At the SCAN level, InVO4 (indium orthovanadate) in I41/a shows a V/N of 11 Å^3/atom. When InVO4 (Cmcm) is measured, the volume is 13.53 Å³/atom (diffraction).
According to r2SCAN+D3(BJ), Br4 H4 Hf4 S1 Te3 in R3m has a V/N of 20 Å^3/atom.